Simulation summary

formula  symmetry  case  experiment  theory  result
2H-stannic sulfide  No. 164  -  electron mobility 18 cm²/(V s) (Hall mobility, n-type), electron mobility 46 cm²/(V s) (single crystal, 298 K, n-type, vapor transport, annealed 500 C in <1 atm sulfur), electron mobility 51.5 cm²/(V s) (295 K, Hall mobility, highest value in a review's table)  PBEsol on HSE06 bands + SOC  300 K electron mobility averaged over x, y and z 77.08 cm²/Vs; electron mobility perpendicular to the c axis at room temperature 81.70 cm²/Vs; electron mobility (∥ c, 300 K) 67.84 cm²/Vs; 300 K electron mobility averaged within the strain plane 81.70 cm²/Vs; 300 K electron mobility, perpendicular to the plane of strain 67.84 cm²/Vs; 300 K hole mobility μp, avg. over crystal directions 15.78 cm²/Vs
MgGeN2  R-3m  -1.5% biaxial strain in the (0001) plane  -  PBEsol on HSE06 bands + SOC  300 K electron mobility averaged over x, y and z 458.6 cm²/Vs; 300 K electron mobility averaged within the strain plane 503.7 cm²/Vs; 300 K electron mobility, perpendicular to the plane of strain 368.3 cm²/Vs; 300 K hole mobility μp, avg. over crystal directions 78.94 cm²/Vs; average hole drift mobility in the plane of strain at room temperature 108.7 cm²/Vs; μp normal to the strained plane at room temperature 19.47 cm²/Vs
rhombohedral GaAlN₂  No. 166  (11-20) biaxial strain, ε = +1%  Al0.5Ga0.5N (alloy, P63mc): electron mobility 74 cm²/(V s) (film, 4.4e+18 carriers per cm³, n-type, Si-In co-doped)  PBEsol on HSE06 bands + SOC  300 K electron mobility averaged over x, y and z 514.9 cm²/Vs; 300 K electron mobility averaged within the strain plane 539.0 cm²/Vs; 300 K electron mobility, perpendicular to the plane of strain 466.7 cm²/Vs
B3 aluminium arsenide  -  external pressure of 6 GPa  AlAs (F-43m) at ambient pressure: hole mobility 105 cm²/(V s) (300 K, Hall mobility, relatively pure samples); AlAs (cubic, F-43m) at ambient pressure: electron mobility 180 cm²/(V s) (300 K)  PBEsol on HSE06 bands + SOC  300 K electron mobility averaged over x, y and z 568.6 cm²/Vs; 300 K hole mobility μp, avg. over crystal directions 203.0 cm²/Vs
zinc-blende indium monophosphide  No. 216  external pressure of 4 GPa  InP (F-43m) at ambient pressure: electron mobility 5400 cm²/(V s) (300 K, handbook's upper value for pure samples), hole mobility 150 cm²/(V s) (295 K)  PBEsol on HSE06 bands + SOC  300 K electron mobility averaged over x, y and z 3185 cm²/Vs; 300 K hole mobility μp, avg. over crystal directions 198.1 cm²/Vs
wurtzite zinc monosulfide  -  uniaxial [0001] strain of -1%  unstrained ZnS (phase not stated): electron mobility 0.014 m²/(V s) (293 K); unstrained ZnS (β, zincblende, F-43m): hole mobility 10 cm²/(V s)  PBEsol on HSE06 bands + SOC  300 K electron mobility averaged over x, y and z 457.9 cm²/Vs; electron mobility parallel to the applied stress at room temperature 456.4 cm²/Vs; average electron mobility perpendicular to the stress at room temperature 458.7 cm²/Vs; 300 K hole mobility μp, avg. over crystal directions 40.51 cm²/Vs; hole mobility parallel to the applied stress at room temperature 35.55 cm²/Vs; μp (⊥ stress, avg., 300 K) 42.99 cm²/Vs
wurtzite GaN  P63mc  +0.8% biaxial strain in the (11-20) plane  unstrained GaN (P63mc): hole mobility 10 cm²/(V s); unstrained GaN (wurtzite, P63mc): electron mobility 1200 cm²/(V s) (bulk)  PBEsol on HSE06 bands + SOC  300 K electron mobility averaged over x, y and z 1683 cm²/Vs; 300 K electron mobility averaged within the strain plane 1679 cm²/Vs; 300 K electron mobility, perpendicular to the plane of strain 1691 cm²/Vs; 300 K hole mobility μp, avg. over crystal directions 95.40 cm²/Vs; average hole drift mobility in the plane of strain at room temperature 49.53 cm²/Vs; μp normal to the strained plane at room temperature 187.1 cm²/Vs
c-boron nitride  -  uniaxial [110] strain of -2%  BN (zincblende, F-43m): electron mobility 200 cm²/(V s) (n-type, highest achieved, donor density 6e16 cm-3)  PBEsol on HSE06 bands + SOC  300 K electron mobility averaged over x, y and z 1308 cm²/Vs; electron mobility parallel to the applied stress at room temperature 1217 cm²/Vs; average electron mobility perpendicular to the stress at room temperature 1353 cm²/Vs
cubic BAs  F-43m  +0.8% biaxial strain in the (111) plane  -  PBEsol on HSE06 bands + SOC  300 K electron mobility averaged over x, y and z 1319 cm²/Vs; 300 K electron mobility averaged within the strain plane 1354 cm²/Vs; 300 K electron mobility, perpendicular to the plane of strain 1248 cm²/Vs; 300 K hole mobility μp, avg. over crystal directions 3183 cm²/Vs; average hole drift mobility in the plane of strain at room temperature 1789 cm²/Vs; μp normal to the strained plane at room temperature 5971 cm²/Vs
antifluorite dipotassium selenide  -  external pressure of 3 GPa  -  PBEsol on HSE06 bands + SOC  300 K electron mobility averaged over x, y and z 74.47 cm²/Vs
trigonal AlBNP  No. 156  uniaxial [11-20] strain of +0.5%  -  PBEsol on HSE06 bands + SOC  300 K electron mobility averaged over x, y and z 340.9 cm²/Vs; electron mobility parallel to the applied stress at room temperature 276.8 cm²/Vs; average electron mobility perpendicular to the stress at room temperature 372.9 cm²/Vs; 300 K hole mobility μp, avg. over crystal directions 214.4 cm²/Vs; hole mobility parallel to the applied stress at room temperature 206.4 cm²/Vs; μp (⊥ stress, avg., 300 K) 218.3 cm²/Vs
antifluorite Na2S  Fm-3m  -1% biaxial strain in the (001) plane  -  PBEsol on HSE06 bands + SOC  300 K electron mobility averaged over x, y and z 88.14 cm²/Vs; 300 K electron mobility averaged within the strain plane 87.59 cm²/Vs; 300 K electron mobility, perpendicular to the plane of strain 89.23 cm²/Vs
cubic caesium auride  No. 221  (001) biaxial strain, ε = +1%  -  PBEsol on HSE06 bands + SOC  300 K electron mobility averaged over x, y and z 158.3 cm²/Vs; 300 K electron mobility averaged within the strain plane 165.0 cm²/Vs; 300 K electron mobility, perpendicular to the plane of strain 145.0 cm²/Vs; 300 K hole mobility μp, avg. over crystal directions 357.7 cm²/Vs; average hole drift mobility in the plane of strain at room temperature 349.4 cm²/Vs; μp normal to the strained plane at room temperature 374.3 cm²/Vs
NaCl-type strontium monotelluride  -  (110) biaxial strain, ε = +2.4%  -  PBEsol on HSE06 bands + SOC  300 K electron mobility averaged over x, y and z 62.37 cm²/Vs; 300 K electron mobility averaged within the strain plane 61.28 cm²/Vs; 300 K electron mobility, perpendicular to the plane of strain 64.56 cm²/Vs; 300 K hole mobility μp, avg. over crystal directions 55.69 cm²/Vs; average hole drift mobility in the plane of strain at room temperature 45.01 cm²/Vs; μp normal to the strained plane at room temperature 77.06 cm²/Vs
zinc-blende aluminum monophosphide  No. 216  (001) biaxial strain, ε = +2%  unstrained AlP (zincblende, F-43m): electron mobility 80 cm²/(V s) (300 K, intrinsic)  PBEsol on HSE06 bands + SOC  300 K electron mobility averaged over x, y and z 583.5 cm²/Vs; 300 K electron mobility averaged within the strain plane 734.1 cm²/Vs; 300 K electron mobility, perpendicular to the plane of strain 282.4 cm²/Vs; 300 K hole mobility μp, avg. over crystal directions 234.6 cm²/Vs; average hole drift mobility in the plane of strain at room temperature 197.5 cm²/Vs; μp normal to the strained plane at room temperature 308.8 cm²/Vs
rock-salt BaS  Fm-3m  at 6 GPa  -  PBEsol on HSE06 bands + SOC  300 K electron mobility averaged over x, y and z 58.31 cm²/Vs